First-principles data

compound	space group	case	experiment	theory	remark	result
monoclinic HfO2	P21/c	+2% biaxial strain in the (010) plane	unstrained HfO2 (P21/c): volume = 11.53 Å³/atom (diffraction)	r²SCAN	-	V/N 11.6 A^3/atom
FrTl$_2$NbS$_4$	I$\bar{4}$2m	uniaxial strain ε = +1.6% along [110]	-	PBEsol	-	theoretical direct band gap 2.345 eV
IrPtAl$_2$	Cmmm	-	-	MACE-MPA-0 (machine-learned potential)	-	V/N 14.2 A^3/atom
NiSn	P6$_3$/mmc	lattice fixed to that of PtSn	-	BLYP	-	net spin moment 0.00 Bohr magnetons per atom
SrSc2HfO6	P-3m1	-	-	r²SCAN	-	elastic-constant Debye temperature T$_D$ 433.4 K
GeSb$_2$S$_4$	R$\bar{3}$m	-2% biaxial strain parallel to (0001)	-	rVV10	-	V/N 23.5 A^3/atom
Zn$_2$Cd$_2$Se$_2$TeS	P1	-	-	PBEsol	doubtful	static ε$_r$ 11.2
VPtGa	P$\bar{6}$2m	-	-	HSE06	-	ΔH$_f$ -0.66 eV atom⁻¹
Rb2SrCdCl6	Fm-3m	-	-	r²SCAN	-	electron band mass 0.41 m₀
SiSn	I2$_1$2$_1$2$_1$	-	-	r²SCAN	-	mass density 4.540 g/cm³; mean distance to the closest neighbouring atom 2.505 Å; lattice parameter along the a axis 5.982 Å; unit-cell edge length b 5.992 Å; lattice parameter c 11.98 Å; average nearest-neighbor distance at the 2-coordinate Sn site 2.612 Å
CoCuAl$_2$	Imm2	-	-	PET-OMat-S (machine-learned potential)	-	wavenumber of the lowest-lying optical phonon at the Brillouin zone centre (negative if imaginary) 162.9 cm^-1
In$_2$Al$_4$P$_3$As$_3$	P3m1	+2% biaxial strain parallel to (0001)	-	HSE06	-	relative change in the (0001) interplanar spacing -1.013 %
CaCd$_3$O$_4$	Pm$\bar{3}$m	-	-	r²SCAN	without LO-TO splitting	ω$_{max}$(Γ) 402 cm^-1
Pb3SnS2Se2	Cmmm	at 6 GPa	-	r²SCAN	-	lattice parameter along the a axis 8.285 Å; unit-cell edge length b 11.73 Å; lattice parameter c 4.138 Å; mass density 7.947 g/cm³; mean distance to the closest neighbouring atom 2.910 Å; minimum distance from Pb to its nearest neighbors 2.928 Å
Sc2RuNi	P4/mmm	-	-	PBEsol	without LO-TO splitting	ω$_{max}$(Γ) 322 cm^-1
Mo2AlRh	P4/mmm	-	-	PET-MAD-S 1.6 (machine-learned potential)	-	ΔH$_f$ -0.29 eV atom⁻¹
InGaS$_2$	P2$_1$/m	-	-	LDA	-	hole conductivity effective mass (directional harmonic mean) 0.482 m₀
Ta5W	P4/mmm	-	-	rev-vdW-DF2	-	average DOS within approximately ±0.2 eV of the Fermi level 1.159 states/eV per atom
ilmenite NiTiO$_3$	R$\bar{3}$	uniaxial strain ε = -1.5% along [0001]	-	rigid-ion Morse (force field)	not the ground state	wavenumber of the lowest-lying optical phonon at the Brillouin zone centre (negative if imaginary) 169.0 cm^-1
NaCd$_2$GaO$_4$	I$\bar{4}$2m	lattice fixed to that of AgCd$_2$GaO$_4$	-	HSE06	-	theoretical direct band gap 2.453 eV
Tl$_2$HgSiSe$_4$	I$\bar{4}$2m	shear strain of +1.2% between the [110] and [001] directions	-	PBEsol	without LO-TO splitting	ω$_{max}$(Γ) 385 cm^-1
FeHfSb$_2$	P$\bar{3}$m1	-	-	SevenNet-0 (machine-learned potential)	doubtful: it relaxed to a cell whose proportions differ from the given one's by over 8%	largest normal-mode wavenumber at the simulation cell's Brillouin-zone center 213.2 cm^-1
Sc$_2$S$_3$	Immm	lattice fixed to that of Sc$_2$Se$_3$	-	r²SCAN	-	wavenumber of the lowest-lying optical phonon at the Brillouin zone centre (negative if imaginary) 86.53 cm^-1
PrNiB$_2$	Amm2	-	-	PBEsol	not the ground state	mass density 6.691 g/cm³; mean distance to the closest neighbouring atom 1.976 Å; lattice parameter along the a axis 3.828 Å; unit-cell edge length b 4.902 Å; lattice parameter c 5.853 Å; average first-shell bond length around the B site 1.619 Å
LaTaSi	P4/nmm	lattice fixed to that of LaZrSi	-	HSE06	-	average DOS within approximately ±0.2 eV of the Fermi level 0.593 states/eV per atom
HgIn$_4$As$_4$S	R3m	-	-	HISS	-	V/N 27.5 A^3/atom
Al3BN2P2	P-4m2	-	-	HSE06	-	V/N 12.8 A^3/atom
Ta$_7$W	Cmmm	-	-	HSE06	-	wavenumber of the lowest-lying optical phonon at the Brillouin zone centre (negative if imaginary) 95.89 cm^-1
AgScSnO$_4$	I$\bar{4}$	-	-	DD-RSH-CAM+SOC	-	theoretical electronic band gap 4.81 eV
SnCu	P6/mmm	-	-	r²SCAN	-	ΔH$_f$ 0.12 eV atom⁻¹
Mg$_3$Zn$_2$CdCl$_6$	C2/m	-	-	PET-OMat-S (machine-learned potential)	-	ΔH$_f$ -1.34 eV atom⁻¹
Mg$_5$ZnS$_3$Se$_3$	R3	-	-	r²SCAN	-	lattice parameter along the a axis 7.070 Å; lattice parameter c 19.84 Å; mass density 3.016 g/cm³; mean distance to the closest neighbouring atom 2.453 Å; average distance between S and its 4 nearest neighbours 2.460 Å